DFT results

* LuBi2O4Cl (P4/mmm), Ti replacing Bi, with 12.5% titanium: GGA-PBE theoretical largest energy gap near the Fermi level 1.739 eV, theoretical energy separation between the highest filled and lowest empty states 0.064 eV
* MoGeSi(001) surface (Cmcm), 9.3 Å thin film: GGA-PBE average nearest-neighbor distance 2.570 Å, film thickness measured between the outermost atomic centers 7.344 Å, smallest interatomic separation 2.550 Å
* Ti2SiGe (C2/m): GGA-PBEsol bulk modulus B 134 GPa
* W3MoS8 (P-6m2): LAK theoretical largest energy gap near the Fermi level 0.965 eV, theoretical energy separation between the highest filled and lowest empty states 0.965 eV [observed: Mo0.25W0.75S2 (alloy, P63/mmc): optical gap = 1.9 eV (1 layer, reflectance contrast at room temperature)]
* cubic cadmium telluride: HSE06 theoretical VBM–CBM gap 1.44 eV [observed: band gap = 1.56 eV (zincblende, 300 K)]
* TaW(100) surface (Cmmm), 6.5 Å thin film: GGA-PBE DOS near E_F (about ±0.2 eV) 1.536 states/eV per atom
* Pt2Pd3 (C2/m): GGA-PBE V/N 15.4 Å^3/atom
* LaBiI6, ultrathin sheet: GGA-PBE ionization energy 6.74 eV
* CoAg (P-6m2): LDA magnetic moment per atom 0.83 μB per atom
* Ti2Cl3Br3 (R3), ultrathin sheet, layer count 2: optB88-vdW DOS near E_F (about ±0.2 eV) 0.751 states/eV per atom, spin polarization around the Fermi energy 99.99 %, maximum local spin moment 0.914 Bohr magnetons
* In2B2AlSb5 (C2221): PET-OMat-S (machine-learned potential) V/N 27.2 Å^3/atom
* Sr2Ca2AsPBr2 (I4/mmm): GGA-PBE polycrystalline shear wave velocity 2.542 km s⁻¹, θ_D^el 272.0 K
* TlGeF3 (P21/m), sheet, 1 layer: rev-vdW-DF2 EA 2.10 eV
* Sr3Fe2O5 (Immm), (010) surface, 5.7 Å film: r²SCAN work function φ 2.27 eV
* ScInSi2O7 (C2), Mg replacing In, 1 out of 4: r²SCAN lattice constant a 6.530 Å, b lattice parameter 8.586 Å, cell length c 4.705 Å, average of the 6 shortest interatomic distances from the doping site 2.139 Å, relative change in volume per atom -0.589 %
* β-GaS (P63/mmc), sheet, 4 layers: PBE+D3(BJ) theoretical VBM–CBM gap 1.74 eV [observed: GaS (beta-GaS, hexagonal layered, P63/mmc): band gap = 2.44 eV (few layers, 10.3 nm, spectroscopic imaging ellipsometry)]
* Th3Si2(101) surface (P4/mbm), 3.6 Å thin film: GGA-PBEsol DOS near E_F (about ±0.2 eV) 1.410 states/eV per atom
* sodium lutetium sulfide(11-20) surface (R-3m), 3.8 Å thin film: PBE+D3 theoretical VBM–CBM gap 3.16 eV
* InAlGa2Sb4 (Pmm2): GGA-PBE average bond length from Al to its 4 closest atoms 2.703 Å
* pyrite-type PdS2 (Pa-3): PET-OMAD-S (machine-learned potential) V/N 16.8 Å^3/atom [observed: PdS2 (Pbca): volume = 18.99 Å³/atom (diffraction)]
* tantalum pentoxide(010) surface (Cmmm), 19.3 Å thin film: r²SCAN EA 4.47 eV [observed: Ta2O5 (phase not stated): electron affinity = 3.3 eV]
* Cs2PtCl6 (Fm-3m), S substituting for Cl, 1 in 24: LDA net magnetic moment of the simulation cell (spin only) 1 Bohr magnetons, maximum local spin moment 0.813 Bohr magnetons
* Hf2ZrNbO8 (Amm2): r²SCAN (remark: doubtful) DOS near E_F (about ±0.4 eV) 0.304 states/eV per atom
* InAlAs2 (P-3m1): SevenNet-l3i5 (machine-learned potential) E_form -0.15 eV per atom